Calculated properties

* awaruite (FeNi3), 2.5 GPa: DFT-PBEsol DOS near E_F (about ±0.2 eV) 0.754 states/eV per atom, mean carrier speed at the Fermi energy 2.881 10⁵ m/s, spin polarization near the Fermi level -58.83 %, largest atomic spin magnetic moment 2.815 Bohr magnetons, orientationally averaged unscreened plasma frequency 5.918 eV, direction-averaged ρλ 8.412 10⁻¹⁶ Ω m²; vs measured: FeNi3 (Pm-3m) at ambient pressure: ordered moment 2.97 μB (for Fe, neutron diffraction)
* AuAgRbCsCl6 (F-43m): DFT (r2SCAN) DOS near E_F (about ±0.2 eV) 0.232 states/eV per atom
* GaAgOS (P3m1): DFT (r2SCAN) DOS near E_F (about ±0.2 eV) 0.359 states/eV per atom
* Ni2CoFe2Mn (P2/m), +0.8% strain applied along the [010] axis: DFT-PBE DOS near E_F (about ±0.2 eV) 0.705 states/eV per atom, spin polarization near the Fermi level -44.61 %, largest atomic spin magnetic moment 3.206 Bohr magnetons, ΔE vs. the undeformed cell 0.319 meV atom⁻¹, axial stress under uniaxial loading (tensile positive) 1.095 GPa
* BiMg (P-6m2), (0001) in-plane biaxial strain of -1%: RPBE DOS near E_F (about ±0.2 eV) 0.518 states/eV per atom, mean carrier speed at the Fermi energy 10.38 10⁵ m/s
* PbMoS4 (Cmmm): PBEsol+SOC DOS near E_F (about ±0.2 eV) 0.520 states/eV per atom
* CrCoS2I2, 2D slab: DFT-PBEsol DOS near E_F (about ±0.2 eV) 0.282 states/eV per atom, spin polarization near the Fermi level 27.25 %, largest atomic spin magnetic moment 2.583 Bohr magnetons
* PtNi3Si4 (Pm), +3.38% shear strain between [100] and [010]: WC DOS near E_F (about ±0.2 eV) 0.304 states/eV per atom
* Ba (Im-3m): optB88-vdW DOS near E_F (about ±0.2 eV) 1.078 states/eV per atom, mean carrier speed at the Fermi energy 3.597 10⁵ m/s, elastic stiffness coefficient c11 8.72 GPa, elastic stiffness coefficient c12 8.70 GPa, elastic stiffness coefficient c44 10.18 GPa; vs measured: C11 12.6 GPa (single crystal), C12 8 GPa (single crystal), C44 9.5 GPa (single crystal)
* SnPdCuAg (Pm), +2.4% (100) biaxial strain, out-of-plane dimension fixed: DFT-PBEsol DOS near E_F (about ±0.2 eV) 0.377 states/eV per atom, ΔE vs. the undeformed cell 14.98 meV atom⁻¹, direction-averaged in-plane stress σ_ip (positive for tension) 6.030 GPa
* CaSi (P63/mmc): revPBE DOS near E_F (about ±0.2 eV) 0.355 states/eV per atom, mean carrier speed at the Fermi energy 9.249 10⁵ m/s
* W2Ta (Fmmm), +1.2% strain applied along the [001] axis: DFT-PBEsol DOS near E_F (about ±0.2 eV) 0.439 states/eV per atom, mean carrier speed at the Fermi energy 7.890 10⁵ m/s, ΔE vs. the undeformed cell 2.132 meV atom⁻¹, axial stress under uniaxial loading (tensile positive) 3.441 GPa
* TaTiC2 (P4/mmm): DFT (LDA) DOS near E_F (about ±0.2 eV) 0.293 states/eV per atom, mean carrier speed at the Fermi energy 6.808 10⁵ m/s
* Ga (Cmce), +3.6% biaxial strain in the (100) plane: PBE+rVV10L DOS near E_F (about ±0.2 eV) 0.228 states/eV per atom, ΔE vs. the undeformed cell 10.07 meV atom⁻¹, direction-averaged in-plane stress σ_ip (positive for tension) 2.403 GPa
* Co2FeSi6 (P-3m1), +2% strain applied along the [0001] axis: DFT-PBEsol DOS near E_F (about ±0.2 eV) 0.517 states/eV per atom, ΔE vs. the undeformed cell 2.736 meV atom⁻¹, axial stress under uniaxial loading (tensile positive) 3.720 GPa
* Sc3BPb (Pm-3m), +3% shear strain between [110] and [001]: DFT-PBE DOS near E_F (about ±0.2 eV) 0.277 states/eV per atom, ΔE vs. the undeformed cell 3.400 meV atom⁻¹, shear stress 1.763 GPa
* AlPt3 (Pm-3m), (001) in-plane biaxial strain of -0.8%: AM05 DOS near E_F (about ±0.2 eV) 0.678 states/eV per atom, mean carrier speed at the Fermi energy 3.854 10⁵ m/s
* BaNiS2 (P4/nmm), -2% uniaxial strain along [110]: MS2 (remark: doubtful) DOS near E_F (about ±0.2 eV) 0.299 states/eV per atom
* PbFCl-type neodymium oxychloride, +1% strain applied along the [100] axis: DFT-PBEsol DOS near E_F (about ±0.2 eV) 1.915 states/eV per atom, spin polarization near the Fermi level 100 %, largest atomic spin magnetic moment 2.857 Bohr magnetons, ΔE vs. the undeformed cell 0.609 meV atom⁻¹, axial stress under uniaxial loading (tensile positive) 1.166 GPa
* ordered NiGe0.25Si0.75 (R3): DFT (r2SCAN) DOS near E_F (about ±0.2 eV) 0.308 states/eV per atom
* Ti2ZrN2O (I4mm), +1.5% (100) biaxial strain, out-of-plane dimension fixed: DFT-PBEsol DOS near E_F (about ±0.2 eV) 0.521 states/eV per atom, ΔE vs. the undeformed cell 7.886 meV atom⁻¹, direction-averaged in-plane stress σ_ip (positive for tension) 7.750 GPa
* CeOTe, sheet: DFT-PBEsol (remark: doubtful) DOS near E_F (about ±0.2 eV) 0.915 states/eV per atom
* ordered Ba0.5Sr0.5Sn3 (Fm-3m): DFT (r2SCAN) (remark: doubtful: the k-mesh, or the interpolation on it, may be too coarse) DOS near E_F (about ±0.2 eV) 0.362 states/eV per atom
* beta-diniobium nitride: DFT (LDA) DOS near E_F (about ±0.2 eV) 0.385 states/eV per atom
* SnCuAu2 (P-6m2): DFT-PBEsol DOS near E_F (about ±0.2 eV) 0.347 states/eV per atom, mean carrier speed at the Fermi energy 9.422 10⁵ m/s
* SbVAs2I2 (P-6m2): PBE+D3(BJ) DOS near E_F (about ±0.2 eV) 0.615 states/eV per atom, spin polarization near the Fermi level 34.15 %, largest atomic spin magnetic moment 0.995 Bohr magnetons
* WTiN (Cm), (001) in-plane biaxial strain of -2.25%: rev-vdW-DF2 DOS near E_F (about ±0.2 eV) 0.358 states/eV per atom
* Zn4HfLa2Ca (R-3m), [0001] axis strained by +2%, remaining dimensions unchanged: DFT-PBE DOS near E_F (about ±0.2 eV) 0.981 states/eV per atom, ΔE vs. the undeformed cell 2.798 meV atom⁻¹, axial stress under uniaxial loading (tensile positive) 1.808 GPa
* Sn2CGe (P-4m2), 4 GPa: PBE+D3(BJ)+SOC DOS near E_F (about ±0.2 eV) 0.155 states/eV per atom, mean carrier speed at the Fermi energy 3.739 10⁵ m/s
* ordered Hf0.5Zr0.5Si (P21/m): DFT (LDA) DOS near E_F (about ±0.2 eV) 0.246 states/eV per atom
* B2NSb (P-4m2): DFT-PBE DOS near E_F (about ±0.2 eV) 0.362 states/eV per atom, mean carrier speed at the Fermi energy 6.364 10⁵ m/s
* PbSiGe2 (Pmm2), +1.5% strain applied along the [100] axis: DFT-PBE (remark: doubtful) DOS near E_F (about ±0.2 eV) 0.096 states/eV per atom